Benchmark for C9H7Cl2NO (P-1)

Volume: experiment: 11.11 Å³/atom (183 K, diffraction) | calculated: r2SCAN+rVV10 10.59 Å³/atom